{"formula": "TaV6Mo5", "sg": "Cmmm", "xc": "r2SCAN", "ε2 at 0.5 eV excluding the intraband (Drude) term": 84, "ε2 at 0.75 eV excluding the intraband (Drude) term": 38, "ε2 at 1 eV excluding the intraband (Drude) term": 28, "ε2 at 1.25 eV excluding the intraband (Drude) term": 26, "ε2 at 1.5 eV excluding the intraband (Drude) term": 27, "ε2 at 2 eV excluding the intraband (Drude) term": 28}
{"formula": "MgAu10", "sg": "C2/m", "xc": "r2SCAN", "nearest-neighbour bond length d(Mg–Au) [Å]": 2.86, "shortest Au–Au bond length [Å]": 2.87}
{"formula": "Zr4Co3Ni", "sg": "Pmm2", "xc": "r2SCAN", "Zr-4d N(EF) per eV per Zr atom": 0.82, "Co-3d N(EF) per eV per Co atom": 0.47, "Ni-3d N(EF) per eV per Ni atom": 0.31}
{"formula": "MoRh2Al8", "sg": "Immm", "xc": "r2SCAN", "ε2 at 0.5 eV excluding the intraband (Drude) term": 14, "ε2 at 0.75 eV excluding the intraband (Drude) term": 24, "ε2 at 1 eV excluding the intraband (Drude) term": 21, "ε2 at 1.25 eV excluding the intraband (Drude) term": 17, "ε2 at 1.5 eV excluding the intraband (Drude) term": 14, "ε2 at 2 eV excluding the intraband (Drude) term": 14}
{"formula": "LuCoSi", "sg": "Pnma", "xc": "r2SCAN", "modulus of rigidity (G) [GPa]": 77.0, "E-modulus [GPa]": 191, "Poisson ratio (ν)": 0.24, "ρ_calc [g/cc]": 9.24, "bulk modulus (K) [GPa]": 121, "universal elastic anisotropy (AU)": 0.42}
{"formula": "Ca3Ru4Si4", "sg": "I-43m", "xc": "r2SCAN", "CIE 1976 lightness": 70, "CIE 1976 a* coordinate": 0.00, "CIE 1976 b* coordinate": 6, "CIE 1976 a,b chroma": 6}
{"formula": "Ti2N2BrCl", "sg": "Pmm2", "xc": "r²SCAN+rVV10 shifted to the HSE06 gap", "index of refraction for a-polarized light (589 nm)": 2.76, "real part of the refractive index for E ∥ b at 589 nm": 3.19, "refractive index n in the crystallographic c direction at λ = 589 nm": 2.46}
{"formula": "LiTl2CuCl4", "sg": "Fddd", "xc": "r²SCAN+rVV10", "average Bader volume of Li [Å3]": 3.2, "average Bader volume of Tl [Å3]": 31.0, "average Bader volume of Cu [Å3]": 14.0, "average Bader volume of Cl [Å3]": 29.0}
{"formula": "La2Pt3InAl4", "sg": "P-4m2", "xc": "r2SCAN", "nearest-neighbour bond length d(Pt–Al) [Å]": 2.48, "nearest-neighbour bond length d(In–Al) [Å]": 2.68, "nearest-neighbour bond length d(La–Al) [Å]": 3.31}
{"formula": "Mn3C2", "sg": "Pnma", "xc": "r2SCAN", "remark": "metallic, and in good metals electrons carry most of the heat", "bulk/shear modulus ratio": 1.31, "longitudinal acoustic velocity [km s⁻¹]": 7.24, "S-wave velocity VS [km s⁻¹]": 4.45, "average sound velocity [km s⁻¹]": 4.91, "Debye temperature [K]": 699, "minimum lattice thermal conductivity [W/m·K]": 2.1}
{"formula": "RbInP2S7", "sg": "C2", "xc": "r²SCAN+rVV10", "electron effective mass m* [m_0]": 1.90}
{"formula": "MnSeO4", "sg": "Pnma", "xc": "r²SCAN+U", "effective hole mass parallel to a [m_0]": 3.9, "c-axis hole mass mh,c [m_0]": 7.3, "hole mass along the b-axis [m_0]": 7.8}
{"formula": "RbBiBeS3", "sg": "P21/m", "xc": "r²SCAN+rVV10", "main component Vzz of the EFG tensor at Rb [×10²¹ V/m²]": -3.60, "(Vxx − Vyy)/Vzz at the Rb site": 0.56, "absolute value of the nuclear quadrupole coupling constant of rubidium [MHz]": 11.6, "highest NQR transition frequency for Rb [MHz]": 6.10, "main component Vzz of the EFG tensor at Bi [×10²¹ V/m²]": -12.1, "(Vxx − Vyy)/Vzz at the Bi site": 0.47}
{"formula": "Fe2AlB2 MAB phase", "xc": "r2SCAN", "mean atomic volume [A^3/atom]": 9.1, "observed": "volume = 9.28 Å³/atom (diffraction)"}
{"formula": "Rb3AgPu2Se6", "sg": "C2/m", "xc": "r²SCAN+rVV10", "main component Vzz of the EFG tensor at Ag [×10²¹ V/m²]": 2.06, "(Vxx − Vyy)/Vzz at the Ag site": 0.03}
{"formula": "CaPd5Au6", "sg": "Cmmm", "xc": "r2SCAN", "average imaginary part of the interband relative permittivity (800–2500 nm)": 28}